Calculations on Al4PAs2Sb in Pmm2 with MS1 yield a mean atomic volume of 24.0 Å3/atom. With LDA, we obtain for CuAgAu2 in Cmmm a mean atomic volume of 15.2 Å3/atom. With PBEsol, we obtain for nickel disilicide (NiSi2) in Fm-3m (biaxial ε∥ = +2.4%, (111) plane) a mean atomic volume of 13.4 Å3/atom. As measured, unstrained NiSi2 (Fm-3m) has a volume of 13.17 Å³/atom (diffraction). Calculations on PbGeSi2O8 in Immm with LDA yield a mean atomic volume of 9.5 Å3/atom.